Simulation summary

We ran PBEsol on a (010)-oriented surface of FeAs₂ [#58] (15.0 Å film) and found that its work function is 5.01 eV. We ran PBE on the neutral V_Al defect in Sc₂AlN₃ [#164] (48-atom cell) (remark: doubtful: the moment doesn't fit the electron count, so bands are partly filled on this k-mesh) and found that its calculated widest gap near the Fermi level is 0.459 eV and its calculated gap between filled and empty levels is 0.000 eV. As measured, bulk GaP (F-43m) has a band gap of 2.26 eV (300 K). When a (110)-oriented surface of zinc-blende GaP (9.6 Å film) is calculated with PBE0@PBE, the calculated band gap is 2.23 eV. We ran PBE on the (111) surface of Sc [Fm-3m] (8.1 Å film) and found that its surface energy is 1.19 J/m2. We ran LAK on W₂MoSi₃Ge₃ [#5] and found that its calculated band gap is 0.00 eV. When the neutral V_Ge defect (site 5 of 8) in ordered Sn₀.₀₆₂₅Si₀.₄₃₇₅Ge₀.₅ [#6] (32-atom cell, from the pure elements) is calculated with PBEsol, the formation energy is 2.32 eV. When the neutral V_Te defect in ordered HfS₁.₅Te₀.₅ [#156] (24-atom cell) is calculated with PBE, the density of states within about 0.4 eV of the Fermi level is 0.333 states/eV per atom. When the Al_Sn defect in ordered Sn₀.₁₂₅Si₀.₃₇₅Ge₀.₅ [#160] (1 in 4) is calculated with PBE, the substitution energy is -0.43 eV.